DFT results

Formula & Space group & System & lab value & Method & Remark & Result \\
\hline
orthorhombic nickel hafnium arsenide NiHfAs$_2$ & #62 & - & - & r2SCAN meta-GGA & - & V/N 16.6 Å³/atom \\
hexagonal intermetallic Mg$_6$MnGa$_2$ (10$\bar{1}$0) & #189 & d$_{slab}$ = 20.8 Å & - & MS1 & not the ground state; doubtful: it includes the strain energy of another functional's geometry & surface energy per unit area 0.73 J/m² \\
rhombohedral intermetallic Ni$_3$Cu$_2$ & #166 & - & - & DFT (PBEsol) & - & magnetic moment 0.30 μB/atom \\
ZrPtPd2 & P4/mmm & - & - & r2SCAN meta-GGA & - & unit-cell parameter a 3.986 Å; cell length c 4.046 Å; calculated density 12.90 g/cm3; mean nearest-neighbour distance 2.818 Å; average distance from Zr to its 12 nearest neighbors 2.833 Å \\
VNbO4 & C2/m & (110) surface, 7.3 Å film & - & r²SCAN+D3(BJ)-ATM & - & electron affinity 4.23 eV \\
A15 Nb$_3$Ge & - & Zn-on-Nb substitution, 1 out of 24 & - & DFT (PBEsol) & - & energy of substitution 0.37 eV \\
Cd2SnSiO6 & R3 & Al substituting for Sn, 1 in 4 & - & r2SCAN meta-GGA & - & computed largest energy gap near the Fermi level 2.394 eV; computed ε(lowest unoccupied) − ε(highest occupied) 0.000 eV \\
Rb2Pt3S4 & Fmmm & neutral Pt vacancy (site 2 of 2), 36-atom cell, from the pure elements & - & r²SCAN+D3(BJ) & - & E$_f$ 1.94 eV \\
CaMg4Ag2 & P42/mnm & - & - & PET-OMAD-S (machine-learned potential) & - & bulk modulus B$_0$ 44 GPa \\
trigonal Hf$_5$ZrC$_3$N$_3$ & #156 & Ti-on-Hf substitution (site 3 of 5), 1 out of 15 & - & HSE06 hybrid DFT & - & energy of substitution 0.39 eV \\
tetragonal intermetallic Sc$_2$AgAl$_2$ & #127 & neutral Ag vacancy, 30-atom supercell, referenced to the pure elements & - & HSE06 hybrid DFT & doubtful: it includes the strain energy of another functional's geometry & E$_f$ 1.79 eV \\
hexagonal hafnium copper silicide Hf$_3$Cu$_4$Si$_2$ & #189 & neutral Hf-on-Cu antisite defect (12-fold site), supercell of 27 atoms & - & SOGGA11 & - & near-Fermi-level density of states (DOS, window half-width ≈ 0.4 eV) 0.446 states/eV per atom \\
hexagonal zirconium oxide Zr$_3$O & #182 & Cr-on-Zr substitution, 1 out of 18 & - & HSE06 hybrid DFT & doubtful: the cell isn't fully relaxed & near-Fermi-level density of states (DOS, window half-width ≈ 0.4 eV) 0.450 states/eV per atom; spin polarization near the Fermi level 3.68 %; total spin magnetic moment of the cell 3.05 μ_B; largest single-site spin moment (m$_{max}$) 3.659 μ_B \\
rhombohedral Po (10$\bar{1}$0) & #166 & d$_{slab}$ = 9.6 Å & bulk Po (β, simple rhombohedral, R-3m): band gap = 0 eV (metallic, no gap) & DFT (PBEsol) & - & computed energy band gap 0.00 eV \\
orthorhombic intermetallic Y$_4$CoGa$_3$ & #25 & neutral Co-on-Ga antisite defect (site 2 of 3), 32-atom supercell, referenced to the pure elements & - & HSE06 hybrid DFT & doubtful: it includes the strain energy of another functional's geometry & E$_f$ 2.26 eV \\
trigonal lithium radium iron fluoride LiRaFeF$_6$ & #149 & - & - & DFT (PBEsol) & - & bulk modulus B$_0$ 48 GPa \\
tetragonal cobalt germanide Co$_2$Ge & #129 & - & - & DFT-LDA & - & magnetic moment 0.67 μB/atom \\
trigonal Ta$_5$Nb$_5$C$_2$N$_3$ & #156 & - & - & r²SCAN+SOC & - & near-Fermi-level density of states (DOS, window half-width ≈ 0.4 eV) 0.390 states/eV per atom \\
Zr2Nb2Pd & I4/mmm & neutral Pd vacancy, 25-atom cell, from the pure elements & - & r2SCAN meta-GGA & - & E$_f$ 2.46 eV \\
IrF3 & R-3c & - & formation enthalpy = -1.312 eV/atom (0 K) & DFT (PBEsol) & - & ΔE$_f$ -1.25 eV/atom \\
triclinic Sn$_5$TeSe$_5$ & #2 & - & - & DFT-LDA & - & near-Fermi-level density of states (DOS, window half-width ≈ 0.4 eV) 0.421 states/eV per atom \\
rhombohedral cesium magnesium phosphide Cs$_4$MgP$_2$ & #166 & - & - & r2SCAN meta-GGA & - & bulk modulus B$_0$ 13 GPa \\
scheelite-type YVO$_4$ & - & - & a = 5.04, c = 11.24 Å (powder, X-ray diffraction) & DFT (PBEsol) & - & unit-cell parameter a 5.005 Å; cell length c 11.13 Å \\
MgEr2 & I4/mmm & - & - & HSE06 hybrid DFT & - & magnetic moment 1.72 μB/atom \\